First-principles data

compound	symmetry	functional	remark	volume [Å³ per atom]	observed
monoclinic WMo2SnTe8	Pm	PBE+D3(BJ)	-	25.4	-
chalcopyrite AgInSe2	I-42d	DFT (LDA)	-	27.0	volume = 27.27 Å³/atom (diffraction)
NbBiCl	P3m1	PBE+D3(BJ)	-	22.7	-
trigonal Ba2SrTi3O9	P3m1	DFT-PBE	-	13.1	-
Ti3MoCN	C2	DFT-PBE	-	12.9	-
tetragonal CsNa3	P4/mmm	MACE-MPA-0 (machine-learned potential)	-	53.1	-
hexagonal InGaSn4P2	P-6m2	DFT-PBEsol	-	23.4	-
monoclinic Mg3Zn3SSe5	Cm	DFT-PBE	-	24.6	-
trigonal TiMo3Fe8	P3m1	PET-OMat-S (machine-learned potential)	-	12.3	-
ScBi2FeO6	R3	DFT-PBEsol	not the ground state	12.9	-
ilmenite LiNbO3	-	DFT-PBEsol	-	11.0	volume = 11.26 Å³/atom (diffraction)
triclinic ZnCdSn2As2P2	P1	DFT-PBEsol	-	25.0	-
tetragonal Ca2AsH	P4/mmm	DFT-PBE	-	22.4	-
orthorhombic Mg2ZnO3	Immm	DFT-PBE	-	9.8	-
orthorhombic SnGeO4	Cmmm	rigid-ion Morse (force field)	-	10.6	-
zinc-blende SiGe	-	PET-MAD-S 1.6 (machine-learned potential)	-	21.4	-
chalcopyrite MgSiP2	I-42d	DFT-PBE	-	21.2	volume = 20.65 Å³/atom (diffraction)
WC-type ZrTe	-	PET-OMAD-S (machine-learned potential)	-	23.4	volume = 23.68 Å³/atom (diffraction)
beta-MgCl2	P-3m1	PBE+D3(BJ)	-	22.2	volume = 22.68 Å³/atom (diffraction)
delafossite CuYO2	R-3m	DFT-PBE	-	15.8	-
cubic ZnO	F-43m	rigid-ion Morse (force field)	-	11.7	ZnO (P63mc): volume = 11.90 Å³/atom (293 K, diffraction)
H5As3O10	P-1	rev-vdW-DF2	-	10.3	volume = 10.29 Å³/atom (diffraction)
orthorhombic CdMnZnTe3	Imm2	PET-OMat-S (machine-learned potential)	-	32.5	-
NaLuO2	I41/amd	DFT-PBE	-	12.9	-